Computed values

According to r2SCAN+rVV10, CsInBr2 (space group Cmcm) has a formation enthalpy of -1.31 eV atom⁻¹. According to GW (G₀W₀@r2SCAN), delafossite CuCoO2 (space group R-3m) (start: r²SCAN) has a theoretical E_gap of 1.26 eV. At the r2SCAN level, CsMnO4 (space group F-43m) shows a formation enthalpy of -1.56 eV atom⁻¹. According to PET-MAD, an Y4Sn2C(001) slab (space group I4/mmm) has a MLIP molecular adsorption energy of N2 (MLIP-relaxed structures) of -0.31 eV. According to r2SCAN, a Ca2Pt3Ga(0001) slab (space group R-3m) (alternative termination) has a surface energy σ of 1.15 J m-2. At the VASP (PBEsol with hybrid band edges) level, Ga-doped Ge (10^20.3 cm⁻³) grown at 850 °C shows a log₁₀ of the free-hole density nh in cm⁻³ of 20.30 and a common logarithm of the compensating charge per cubic centimetre of 14.32. At the r2SCAN+U ΔSCF, scaled to measurement level, hieratite (K2SiF6) shows an energy of the first 4f → 5d absorption band of Eu²⁺ of 3.90 eV. According to r2SCAN, Cs2Li3InO4 (space group Ccce) has an average volume per atom of 16.1 Å³ per atom. According to r2SCAN, an YbPtZn(112) slab (space group Pnma) has a work function of 3.61 eV. According to r2SCAN+rVV10, the (111) surface of RbPd2 (space group Fd-3m) has a work function of 2.25 eV. At the r2SCAN+rVV10 level, Zn3(PO4)2 (space group P1) shows an average volume per atom of 10.9 Å³ per atom. When Zn3(PO4)2 (C2/c) is measured, the volume is 12.80 Å³/atom (diffraction). According to r2SCAN, ZnPtV2O8 (space group C2/m) has a formation enthalpy of -1.90 eV atom⁻¹. According to r2SCAN, NiAsSe (space group P2_13) has a formation enthalpy of -0.31 eV atom⁻¹. According to rev-vdW-DF2, ScSeBr (space group Pmmn) has a net spin moment of 0.00 μB per atom. According to PBE, the Al epilayer grown at 0.5 monolayers/s on a (100)-oriented Al substrate at 280 K has a terrace migration barrier of 0.429 eV and an activation barrier for downward interlayer transport of 0.416 eV. According to r2SCAN, full-Heusler Co2TaSn has an average volume per atom of 14.5 Å³ per atom.